Computed values

- CeSiBO5 (P31, no. 144): DFT (r2SCAN) formation energy -3.21 eV/atom
- Ba24MnZr5O36 (P-3, no. 147): DFT (r2SCAN) formation energy -3.03 eV/atom
- Ba8Zn7SnAs8F8 (I-4m2, no. 119): r2SCANh formation energy -2.09 eV/atom
- Ni32Si32B (R3, no. 146), spin-restricted: DFT (r2SCAN) formation energy -0.32 eV/atom
- Sc2Rh5Sb (Pbam): DFT (r2SCAN) formation energy -0.86 eV/atom
- ReSeS (P-1): r2SCAN+rVV10 formation energy -0.55 eV/atom
- Gd2Fe17C3 (R-3m, no. 166): DFT (r2SCAN) formation energy -0.05 eV/atom
- NbPdB (Cmcm, no. 63): r2SCAN+rVV10 formation energy -0.66 eV/atom
- CsAu3In4 (Pnma, no. 62), spin-restricted: DFT (r2SCAN) formation energy -0.25 eV/atom
- TbSb3S6 (P21/m): r2SCAN+rVV10 formation energy -0.85 eV/atom
- C54 TiSi2 (Fddd, no. 70): DFT (r2SCAN) formation energy -0.52 eV/atom; vs expt.: formation enthalpy = -170.9 kJ/mol (powder, high-temperature calorimetry)
- Fe3Co4Al (Im-3m, no. 229): DFT (r2SCAN) formation energy -0.29 eV/atom
- WRh2Zn (P4/mmm): DFT (r2SCAN) formation energy -0.35 eV/atom
- HfGeTe (P4/nmm, no. 129): DFT-PBEsol formation energy -0.74 eV/atom
- Th4Si3S (I4/mmm): DFT (r2SCAN) formation energy -1.10 eV/atom
- LiBa4Bi3O11 (Amm2, no. 38): DFT (r2SCAN) formation energy -2.01 eV/atom
- NbBe16Sn7Ge8As32 (P-4, no. 81): DFT (r2SCAN) formation energy -0.22 eV/atom
- Ti8CN3 (C2/m, no. 12): DFT (r2SCAN) formation energy -1.25 eV/atom
- ZnBeTe2 (I-42d, no. 122): DFT (r2SCAN) formation energy -0.51 eV/atom
- CaMgAl3 (I-4m2, no. 119): DFT (r2SCAN) formation energy -0.20 eV/atom
- AuHf7O16 (P1, no. 1): DFT (r2SCAN) formation energy -3.25 eV/atom
- Zr4Fe2N (Fd-3m, no. 227): DFT (r2SCAN) formation energy -0.62 eV/atom
- MgZr2N (R-3m, no. 166): DFT-PBEsol formation energy -0.97 eV/atom
- HfMoBe4 (F-43m, no. 216): DFT (r2SCAN) formation energy -0.20 eV/atom
- In8(AsBrF5)(AsF6)7 (P1, no. 1): DFT (r2SCAN) formation energy -2.21 eV/atom
- orthorhombic Sb2Se3: DFT (r2SCAN) formation energy -0.29 eV/atom; vs expt.: formation enthalpy = -30.5 kcal/mol, or -0.265 eV/atom (298 K, high-temperature calorimetry)
- HfTaGe (I4/mmm, no. 139): r2SCAN+rVV10 formation energy -0.65 eV/atom
- AgMg2AlSe4 (Pmn21, no. 31): DFT (r2SCAN) formation energy -1.11 eV/atom
- LiY5Mo2O12 (Cm, no. 8): r2SCAN+U formation energy -3.28 eV/atom
- B1 ThSb: DFT (r2SCAN) formation energy -1.09 eV/atom
- Ac2SnTe (P4/mmm, no. 123): DFT (r2SCAN) formation energy -1.39 eV/atom
- Mg8Hg3RuS12 (P1, no. 1): DFT (r2SCAN) formation energy -1.09 eV/atom